compound; symmetry; case; theory; remark; result; experiment
N6 Sc5 Y1 (100); C2/m; 6.9-Å-thick slab; PET-MAD-S 1.6 (machine-learned potential); -; surface energy 1.62 J/m2; -
Si4Ge3C; P-43m; neutral C vacancy, 32-atom cell, from the pure elements; MACE-MPA-0 (machine-learned potential); -; formation energy 0.08 eV; -
Hf6 N8 Nb1 V1; P2/m; -; MACE-MPA-0 (machine-learned potential); -; "shear modulus (Hill average) 118.7 GPa; Young's modulus (Hill average) 309.4 GPa; highest zone-centre vibration of the computed cell 486.3 cm⁻¹; energy of mixing from Hf3VN4 and Hf3NbN4 in the R-3m structure 0.704 meV/atom; Poisson's ratio (Hill average) 0.303; longitudinal speed of sound in a polycrystal 5.866 km/s"; -
Ag1 Au2 (010); Immm; 10.2-Å-thick slab; PW91; -; density of states within about 0.2 eV of the Fermi level 0.272 states/eV per atom; -
ThMn2Ge2; I4/mmm; (100) surface, 4.0 Å film; GGA-PBEsol; -; "density of states within about 0.2 eV of the Fermi level 1.029 states/eV per atom; spin polarisation near the Fermi level -38.73 %; largest spin moment on one atom 2.200 μB"; -
clausthalite (PbSe); -; (001) surface plane, 12.4-Å-thick slab; r²SCAN; doubtful: it includes the strain energy of another functional's geometry; surface energy 0.20 J/m2; -
B2 Mo3 (100); P4/mbm; 9.0-Å-thick slab; GGA-PBE; -; calculated band gap 0.00 eV; -
As1 P1 Ta1 (010); C2/m; 8.3-Å-thick slab; MACE-MPA-0 (machine-learned potential); -; surface energy 1.62 J/m2; -
tetragonal BaTiO3; P4mm; -; PBE0; -; calculated band gap 3.94 eV; band gap = 3.2 eV (tetragonal, approximate)
H1 Mo1 V1 (010); Cm; 4.7-Å-thick slab; GGA-PBE; -; surface energy 2.63 J/m2; -
Si3Ge; Cc; -; GGA-PBEsol; -; "mean distance from Si to its 4 nearest neighbours 2.386 Å; mean distance from Ge to its 4 nearest neighbours 2.426 Å"; -
ordered Sn0.5Si0.5O2 (010); Cmmm; 9.7-Å-thick slab; GGA-PBEsol; -; ionization potential 7.02 eV; -
Pb1 S1 Sn1 Te1 (11-20); R3m; 6.6-Å-thick slab; PET-OMAD-S (machine-learned potential); -; surface energy 0.49 J/m2; -
ordered Ga0.5Al0.5N (110); P4/mmm; 10.4-Å-thick slab; GGA-PBEsol; -; "mean distance to the nearest neighbour 2.047 Å; distance between the film's outermost nuclei 8.430 Å; shortest distance between two atoms 1.989 Å"; -
Ga2AlP2As; P3m1; neutral Ga vacancy (next to 4 P), 24-atom cell, from the pure elements; GGA-PBE; doubtful: it includes the strain energy of another functional's geometry; formation energy 3.78 eV; -
ordered W0.5Mo0.5N (100); Imm2; 7.1-Å-thick slab; MACE-MPA-0 (machine-learned potential); -; surface energy 2.13 J/m2; -
Al8 S2 Se3 Te3; Pm; -; r²SCAN; -; electron effective mass 0.57 m_e; -
ordered Hf0.5Zr0.5O2; P-4m2; Sc_Hf, on 1 of 4 sublattice sites; GGA-PBEsol; -; "lattice constant a 3.591 Å; lattice constant c 5.105 Å; mean distance from the doped site to its 4 nearest neighbours 2.097 Å; change in volume per atom 0.248 %"; -
Cu1 Zr2; C2/m; -; r²SCAN; doubtful: it includes the strain energy of another functional's geometry; formation energy -0.08 eV/atom; Cu1 Zr2 (I4/mmm): formation enthalpy = -32.85 kJ/mol (high-temperature calorimetry)
Ti1 W4 (100); C2/m; 12.8-Å-thick slab; PW91; -; work function 3.98 eV; -
N2 Ta1 V1; P31m; -; TPSS; -; density of states within about 0.4 eV of the Fermi level 0.210 states/eV per atom; -
NaCl-type LiH; -; neutral V_Li, supercell of 54 atoms, under lithium-rich conditions; PET-OMat-S (machine-learned potential); -; formation energy 1.97 eV; -
ordered In0.5Al0.5N; R-3m; neutral O_i, 28-atom supercell, -0.5% in-plane biaxial strain, (0001)-oriented in the ordered crystal's frame; GGA-PBEsol; -; "calculated widest gap near the Fermi level 1.766 eV; calculated gap between filled and empty levels 1.766 eV"; In0.5Al0.5N (alloy, wurtzite, P63mc): optical gap = 2.56 eV (film, sputtered on sapphire, degenerate n-type 10^20-10^21 cm-3, Burstein-Moss shifted)
Li4SeS3; P3m1; -; GGA-PBEsol; -; electron effective mass 0.43 m_e; -